Simulation summary

- orthorhombic BaSrSiO$_4$ (Pnma): r²SCAN Young modulus 97 GPa
- cubic TiNiSb(110) slab (F$\bar{4}$3m): r²SCAN work function Φ 4.3 eV
- tetragonal Fe$_4$Co(110) slab (I4/mmm): r²SCAN work function Φ 4.9 eV
- Nb3Cu (P4/nmm): r²SCAN net magnetization 0.0 Bohr magnetons per atom
- HfAuIn (F-43m): r²SCAN density ρ 12.30 g cm⁻³, formation energy ΔE$_{cp}$ relative to the most competing phases -56 meV/atom, cohesive energy (E$_{coh}$) 4.59 eV/atom
- trigonal Ge$_2$Se$_3$ (P$\bar{3}$1m): HSE average volume per atom 33 Å3/atom
- ZnBeSe2 (Pmc21): r2SCAN+rVV10 average volume per atom 20 Å3/atom
- monoclinic Ti$_8$N$_9$ (C2/m): r²SCAN net magnetization 0.0 Bohr magnetons per atom
- rhombohedral Ti$_3$Os$_5$Ge$_2$ (R$\bar{3}$m): r²SCAN ΔE$_f$ -0.5 eV/atom
- chopinite Mg$_3$(PO$_4$)$_2$: r²SCAN average volume per atom 11 Å3/atom; vs lab value: volume 12.24 Å³/atom (296 K, diffraction)
- cubic TaCo$_6$Be (Fm$\bar{3}$m): r²SCAN net magnetization 0.9 Bohr magnetons per atom
- hexagonal Hf$_2$NbC$_3$ (P6$_3$mc): r²SCAN density ρ 11.17 g cm⁻³, cohesive energy (E$_{coh}$) 7.88 eV/atom, DOS at E$_F$ 0.274 per eV per atom
- rhombohedral SrLaPTe(11$\bar{2}$0) slab (R3m): RPBE (remark: on (11−20), next to La, P and Sr) DFT-RPBE energy of side-by-side H$_2$ dissociation products -0.29 eV
- tetragonal TaW$_3$Si$_8$(100) slab (P4/mmm): r²SCAN (remark: on the TaWSi4 side of (100), with the saddle 0.30 eV below the gas) energy barrier for dissociating gaseous H$_2$O on the surface (r²SCAN) 0.00 eV
- tetragonal Li$_2$MgSnSe$_4$ (I$\bar{4}$2m): derived from HSE06, and from the study of doping limits (r2SCAN+rVV10, against HSE06's band edges) energy span from the hole-doping limit to the electron-doping limit 1.04 eV
- monoclinic La$_{18}$ThTa$_4$PoO$_{42}$ (Cm), no spin: r2SCANh calculated band gap 2.6 eV